Calculated properties

## Pd2HfTe4Se2 (P3m1)
PBE+D3(BJ) results
mass per unit volume: 8.185 g/cm3
mean nearest-neighbor separation: 2.689 angstrom
unit-cell parameter a: 3.894 angstrom
lattice parameter c: 16.37 angstrom
avg. NN distance at the Hf site (6 neighbors): 2.873 angstrom

## FeMoB (P-62m)
MS2 results
net spin moment: 0.44 Bohr magnetons per atom

## Co2Mo (Fd-3m), uniaxial [001] strain of -0.75%
BLYP results
DOS within ~0.2 eV of EF: 1.671 states/eV per atom
spin polarization around the Fermi energy: -18.13 %
max. atomic spin moment ms: 0.545 Bohr magnetons

## Sn3Se4S2, isolated sheet, in-plane uniaxial ε = -1%, ⊥ shortest lattice translation
HSE06@PBE results
electron affinity χ: 5.02 eV

## NbTiC2 (P4/mmm)
r²SCAN results
atomic volume: 10.7 Å³ per atom

## SmEuB12 (Fm-3m)
PBE+U results
unit-cell parameter a: 8.289 angstrom

## CuMg3O4 (Pm-3m)
SevenNet-0 (machine-learned potential) results
atomic volume: 9.6 Å³ per atom

## SnSi6C7 (R3m), (0001) biaxial strain, ε = +1%
r²SCAN results
atomic volume: 11.3 Å³ per atom

## Ag2SeP (R-3m)
PET-OMat-S (machine-learned potential) results
incompressibility: 90 GPa

## B20 CoSi (P213)
PBE results
atomic volume: 10.9 Å³ per atom

## NiPt2Ru (P4/mmm), uniaxial [110] strain of -3.6%
PBEsol results
remark: doubtful
mean Fermi velocity ⟨vF⟩: 2.842 10⁵ m/s

## Pd5Ni4Co (P-6m2), fixed CoNi4Cu5 cell
LDA (VWN) results
net spin moment: 0.57 Bohr magnetons per atom

## Al2SeS (P-6m2)
LDA results
remark: doubtful: it includes the strain energy of another functional's geometry
E_f: -0.81 eV/atom

## orthorhombic NaOH, (001) biaxial strain, ε = +1.5%
SCAN results
computed smallest valence-to-conduction band gap at the same k-point: 3.534 eV

## CoMo2S4 (C2/m), (010) biaxial strain, ε = +2%
PET-OMat-S (machine-learned potential) results
atomic volume: 15.8 Å³ per atom
measured: unstrained CoMo2S4 (C2/m): volume = 15.82 Å³/atom (diffraction)

## Ca2TiNbO6 (P4/mmm), on the lattice of Sr2TiNbO6
r²SCAN results
DOS within ~0.2 eV of EF: 0.206 states/eV per atom

## RbCuAlN2 (P-4m2), -1% biaxial strain in the (001) plane
AM05 results
net spin moment: 0.12 Bohr magnetons per atom

## Fe3SSe2 (P-6m2), uniaxial [1-100] strain of -1.6%
PBE results
unit-cell parameter a: 3.670 angstrom
lattice parameter c: 15.38 angstrom
mass per unit volume: 6.564 g/cm3
mean nearest-neighbor separation: 2.409 angstrom
shortest S–X distance (X in the first shell): 2.368 angstrom
longest S bond length in the first coordination shell: 2.484 angstrom

## ordered AuAl1.25In0.75 (P-42m)
PET-OMat-S (machine-learned potential) results
C44: 28.79 GPa
polycrystalline Poisson's ratio ν (Hill average): 0.364
polycrystalline longitudinal sound velocity: 3.654 km/s
isotropic aggregate VS: 1.688 km/s
Debye temperature from elastic constants: 206.3 K

## FeCo3 (Pm-3m)
PBE results
DOS within ~0.2 eV of EF: 1.019 states/eV per atom
mean Fermi velocity ⟨vF⟩: 3.125 10⁵ m/s
spin polarization around the Fermi energy: -68.07 %
polycrystalline shear modulus in the Voigt-Reuss-Hill approximation: 86.91 GPa
VRH Young's modulus: 228.2 GPa
C11: 265.9 GPa

## alpha-GaN
B3LYP results
computed smallest valence-to-conduction band gap at the same k-point: 3.454 eV
measured: band gap = 3.42 eV (wurtzite, 300 K)

## HfVO4 (P-4m2)
MACE-MPA-0 (machine-learned potential) results
remark: without LO-TO splitting
maximum zone-center phonon frequency (no LO-TO splitting): 638 cm^-1

## γ′-Ni4N
LDA results
remark: without LO-TO splitting
maximum zone-center phonon frequency (no LO-TO splitting): 619 cm^-1

## Si5C3 (P-43m), +3% biaxial (001) strain at constant perpendicular cell length
Tersoff (force field) results
remark: without LO-TO splitting
maximum zone-center phonon frequency (no LO-TO splitting): 817 cm^-1